formula & symmetry & case & functional & remark & result & experimental value \\
\hline
Hf3S5Te & P31m & sheet, 1 layer & HSE12 & - & calculated smallest direct gap 2.466 eV & - \\
CdTe & Pbca, No. 61 & (010) surface plane, t$_{film}$ = 18.4 Å & HSE06 & - & calculated smallest direct gap 2.027 eV & bulk CdTe (zincblende, F-43m): band gap 1.4 eV \\
scheelite-type VLuO$_{4}$ & - & (101) surface plane, t$_{film}$ = 4.5 Å & HSE06 & - & calculated smallest direct gap 5.336 eV & bulk VLuO4 (I41/amd): band gap 3.79 eV (normal-incidence reflectance maximum) \\
Rb2Te5 & C2/m & (001) surface, 10.2 Å film & HSE06 & - & calculated smallest direct gap 1.281 eV & - \\
InHg$_{2}$RbTe$_{4}$ & I222, No. 23 & - & HSE06 & - & calculated smallest direct gap 2.143 eV & - \\
ZnBeGe$_{2}$As$_{4}$ & I$\bar{4}$, No. 82 & (100) surface plane, t$_{film}$ = 11.0 Å & HSE06 & - & calculated smallest direct gap 1.435 eV & - \\
Cs$_{2}$Sb & Pnma, No. 62 & (100) surface plane, t$_{film}$ = 16.0 Å & HSE06 & - & calculated smallest direct gap 0.320 eV & - \\
PtTeCl2 & P-1 & sheet, 4 layers & r²SCAN & - & calculated smallest direct gap 1.411 eV & - \\
RbSrCl₃ & Pnma & (001) slab, 11.4 Å slab & HISS & - & calculated smallest direct gap 6.517 eV & - \\
Sn$_{3}$Ti$_{2}$S$_{4}$Se$_{6}$ & Cm, No. 8 & - & HISS & - & calculated smallest direct gap 1.550 eV & - \\
Al$_{2}$InScN$_{4}$ & P3m1, No. 156 & (11$\bar{2}$0) surface plane, t$_{film}$ = 5.0 Å & HSEsol & - & calculated smallest direct gap 2.028 eV & - \\
Zn$_{2}$MgS$_{2}$Te & Imm2, No. 44 & (100) surface plane, t$_{film}$ = 4.0 Å & PBEsol & - & calculated smallest direct gap 2.078 eV & - \\
Mo2SSe2Te & C2/m & sheet, 2 layers & HSEsol & - & calculated smallest direct gap 1.785 eV & - \\
CuKTe & P$\bar{6}$m2, No. 187 & - & HISS & - & calculated smallest direct gap 2.014 eV; direction-averaged hole mass m$_{h}$ (harmonic mean) 0.297 mₑ & - \\
MgCd2SSe2 & P3m1 & (11-20) surface, 3.9 Å film & r²SCAN & - & calculated smallest direct gap 2.417 eV & - \\
CdPb$_{3}$S$_{4}$ & Imm2, No. 44 & (100) surface plane, t$_{film}$ = 4.1 Å & HSE12+SOC & - & calculated smallest direct gap 2.977 eV & - \\
Cd$_{2}$OS & Cm, No. 8 & (010) surface plane, t$_{film}$ = 7.7 Å & r2SCAN+D3(BJ) & - & calculated smallest direct gap 1.510 eV & - \\
Bi2Sb4STe8 & Cm & - & HSEsol+SOC & doubtful: the gap is so narrow that the bands may be crossed or inverted & calculated smallest direct gap 0.174 eV & - \\
ThPo$_{2}$Br$_{2}$ & C2/m, No. 12 & (001) surface plane, t$_{film}$ = 13.5 Å & HSE06 & doubtful: the gap is so narrow that the bands may be crossed or inverted & calculated smallest direct gap 0.272 eV & - \\
Ga$_{6}$PAs$_{5}$ & C2, No. 5 & - & HSE06 & - & calculated smallest direct gap 1.503 eV & - \\
BiSbTe$_{3}$ & P2$_{1}$/m, No. 11 & two-dimensional crystal, N = 2 layers & HSE06@PBE & - & calculated smallest direct gap 0.872 eV & - \\
ZnHg$_{3}$S$_{4}$ & - & (010) thin film, thickness ≈ 8 Å, indices referred to the ordered cell & HSE06 & - & calculated smallest direct gap 1.917 eV & - \\
Co$_{2}$NbScSb$_{2}$ & Pmn2$_{1}$, No. 31 & (010) surface plane, t$_{film}$ = 8.4 Å & evGW0@PBEsol & doubtful: the gap is so narrow that the bands may be crossed or inverted & calculated smallest direct gap 0.037 eV & - \\
Cu$_{2}$BeI$_{4}$ & I$\bar{4}$2m, No. 121 & (101) surface plane, t$_{film}$ = 15.8 Å & HISS+SOC & - & calculated smallest direct gap 4.145 eV & - \\